Simulation summary

- rhombohedral O$_{3}$PbZr (space group R3c, rhombohedral): PET-OMat-S (machine-learned potential) atomic volume 14.8 A^3/atom [experimental value: O3PbZr (Pbam): volume 14.25 Å³/atom (300 K, diffraction)]
- AsHMgRa (space group P3m1, trigonal): r2SCAN+SOC effective mass of electrons 0.33 m₀
- SiMnSe4 (space group C2/m): r2SCAN+rVV10 ρ$_{calc}$ 5.150 g/cm3, mean nearest-neighbour (NN) spacing 2.457 Å, lattice parameter a 13.49 Å, b-axis lattice constant 3.490 Å, c 6.115 Å, angle between the a and c axes of the conventional cell 116.7 degrees
- FeGa$_{2}$Zr$_{2}$ (space group P4/mbm, tetragonal): PET-OMat-S (machine-learned potential) lowest zone-centre optic mode frequency (negative when imaginary) 46.32 cm^-1
- Au$_{2}$GaZn (space group P6$_{3}$/mmc, hexagonal), pressure: 2.5 GPa: vdW-DF3-opt2 atomic volume 17.2 A^3/atom
- V3Cr3Ge2 (space group R32): r2SCAN+rVV10 atomic volume 12.3 A^3/atom
- Fe$_{2}$PdTe$_{4}$ (space group C2/m, monoclinic), up-up-down-down spin configuration: DFT (r2SCAN) magnetic moment per atom 0.00 μB/atom
- CdMnSe$_{2}$ (space group Cm, monoclinic), biaxial ε$_{∥}$ = +1.6%, (001) plane: PET-OMat-S (machine-learned potential) strain energy 3.289 meV/atom, mean in-plane normal stress in the tension-positive convention 1.204 GPa